Within PET-OMat-S (machine-learned potential), tetragonal La<sub>3</sub>FeAl<sub>2</sub>O<sub>9</sub> (P4/mmm, No. 123) (remark: without LO-TO splitting) is found to have a highest optical phonon frequency at Γ of 713 cm⁻¹. Within rev-vdW-DF2, rhombohedral BiIn<sub>3</sub>Se<sub>2</sub>Te<sub>4</sub> (R3m, No. 160) is found to have an electronic DOS in a window of about ±0.2 eV centered on the Fermi energy of 0.248 states/eV per atom. Within PBE, orthorhombic MnFePd<sub>2</sub> (Pmmm, No. 47) (constrained to the MnFeNi<sub>2</sub> lattice) is found to have a mean distance to the closest neighbouring atom of 2.525 angstrom and an average distance from the Pd site to its 12 nearest neighbors of 2.562 angstrom. Within r²SCAN, rhombohedral SrCaO<sub>2</sub> (R-3m, No. 166) (+2.4% [0001] uniaxial strain) is found to have an electron band mass of 0.54 m0. KBe2BO3F2 (R32) (at 10 GPa) was studied in HSE06@PBE, where its calculated E<sub>g</sub> equals 10.20 eV. In experiments on KBe2BO3F2 (R32) at ambient pressure, the optical gap is 8.45 eV (UV absorption edge). orthorhombic InGaAlAs<sub>3</sub> (Imm2, No. 44) was studied in GW (G0W0 from PBE), where its calculated E<sub>g</sub> equals 1.26 eV. cubic SrHfO3 (Pm-3m) (at 8 GPa) was studied in PBE, where its calculated lowest direct bandgap equals 4.088 eV. As measured, SrHfO3 (Pnma) has a band gap of 6.1 eV (film, spectroscopic ellipsometry). trigonal Hf<sub>2</sub>S<sub>3</sub>Te (P3m1, No. 156) was studied in r2SCAN+rVV10, where its electronic DOS in a window of about ±0.2 eV centered on the Fermi energy equals 0.356 states/eV per atom. trigonal SnSi<sub>3</sub>O<sub>8</sub> (P3, No. 143) (-3% (0001) biaxial strain) was studied in rigid-ion Morse (force field), where its strain energy per atom equals 12.08 meV atom⁻¹ and its average in-plane stress (tensile positive) equals -2.815 GPa. rhombohedral PdPt<sub>3</sub> (R-3m, No. 166) was studied in PBEsol, where its V/N equals 14.9 A^3/atom. VI2 (P-3m1) was studied in PBE+D3(BJ), where its unit-cell parameter a equals 4.046 angstrom, its lattice parameter c equals 6.494 angstrom, its theoretical density equals 5.498 g/cm3 and its mean distance to the closest neighbouring atom equals 2.813 angstrom. Measurements on VI2 (P-3m1) find a = 4.058, c = 6.753 Å (CdI2 type) and a density of 5000 kg/m³ (hexagonal). Within PBE, In2AlAs3 (I-4m2) (remark: without LO-TO splitting) is found to have a highest optical phonon frequency at Γ of 333 cm⁻¹.